HSEsol gives PbSe (I4/mmm) a computed VBM–CBM gap of 0.7 eV. In experiments on PbSe (cubic, Fm-3m), the band gap is 0.27 eV (300 K). BEEF-vdW gives ordered W1.5Mo0.5Si (Fmm2) (+2% axial strain along [100] at fixed cross-section) a computed VBM–CBM gap of 0.0 eV. DFT-PBEsol predicts that Cu (Im-3m) (at 2 GPa) has a computed VBM–CBM gap of 0.0 eV. In experiments on Cu (Fm-3m) at ambient pressure, the band gap is 0 eV (a metal, no gap). HISS gives AgAuGa2Te8 (P-1) (remark: doubtful: it relaxed to a cell whose proportions differ from the given one's by over 8%) a computed VBM–CBM gap of 0.4 eV.